Computed values

With r2SCAN, we obtain for MoCu (P4/mmm) a calculated band gap of 0.0 eV.

Calculations on a thin (100)-oriented layer of NbMo₂Al₈ (about 14 Å thick (on the ordered crystal's own axes), with Ti for the outermost Al) with r2SCAN yield a calculated band gap of 0.0 eV.

Calculations on a nanosheet of ordered In₀.₅Ga₀.₅S (Cm, no. 8) (1 layer) with HSE06+D3 yield a calculated band gap of 2.7 eV.

With LAK, we obtain for BaAlAsPO₈ (P3m1, no. 156) a calculated band gap of 0.0 eV.

With HSE12s, we obtain for a ScAuAg(110) slab (P4/mmm, no. 123) (7.4 Å film) a calculated band gap of 0.0 eV.

Calculations on a Mg₅ZnO₆(110) slab (P4̄m2, no. 115) (11.9 Å film) with LDA yield a calculated band gap of 2.0 eV.

Calculations on a thin (001)-oriented layer of Fe₂Pd₈Au (about 12 Å thick (on the ordered crystal's own axes), with Pt for the outermost Pd) with WC yield a calculated band gap of 0.0 eV.

With LDA, we obtain for a RhCoZnAl(110) slab (F4̄3m, no. 216) (4.1 Å film) a calculated band gap of 0.0 eV.

With HSE06+D3, we obtain for a nanosheet of Bi₂OS₂ (C2/m, no. 12) (1 layer) a calculated band gap of 2.8 eV. Measurements on Bi2OS2 (P4/nmm) find an optical gap of 0.99 eV (from a Tauc plot that assumes a direct transition, at an unstated temperature, by diffuse reflectance, on a powder).

With PBEsol, we obtain for a Co₃CuAl₂(112̄0) slab (P3m1, no. 156) (6.5 Å film) a calculated band gap of 0.0 eV.

Calculations on the (101) surface of HfVAu4 (P4/mmm) (12.8 Å film) with HSE06 yield a calculated band gap of 0.0 eV.

Calculations on the (001) surface of Ta4Nb (I4/m) (11.5 Å film) with r2SCAN yield a calculated band gap of 0.0 eV.

Calculations on a nanosheet of HRhS₂ (Pmn2₁, no. 31) (1 layer) with r2SCAN+D3(BJ) yield a calculated band gap of 0.9 eV.

With r2SCAN, we obtain for the (11-20) surface of BaSrBiAt (R3m) (10.0 Å film) a calculated band gap of 1.1 eV.

Calculations on a thin (100)-oriented layer of Sc₂Ni₆Si (about 8 Å thick (on the ordered crystal's own axes), with Pt for the outermost Ni) with vdW-DF-cx yield a calculated band gap of 0.0 eV.

Calculations on the (10-10) surface of LaScPd2Ga2 (P-3m1) (3.8 Å film) with PBEsol yield a calculated band gap of 0.0 eV.

With PBEsol, we obtain for KInS₂ (Pna2₁, no. 33) a calculated band gap of 2.1 eV.

With HSE06, we obtain for a K₃NbSe₂Te₂(110) slab (Fmm2, no. 42) (12.1 Å film) a calculated band gap of 2.2 eV.

With HSE12s, we obtain for La₂Pd₆Al (P3̄m1, no. 164) a calculated band gap of 0.0 eV.

With r2SCAN+D3(BJ)-ATM, we obtain for TaVWSi₆ (Fmm2, no. 42) a calculated band gap of 0.0 eV.

Calculations on a UCo(110) slab (I2₁3, no. 199) (8.8 Å film) with SOGGA yield a calculated band gap of 0.0 eV.

Calculations on Fr₂ThI₆ (P3̄m1, no. 164) with PBEsol yield a calculated band gap of 3.1 eV.

Calculations on RbSrSb (P4/nmm, no. 129) with PBEsol yield a calculated band gap of 1.2 eV.

Calculations on Sb₂Te₂Se₃ (C2/m, no. 12) with B1WC (remark: doubtful) yield a calculated band gap of 0.7 eV.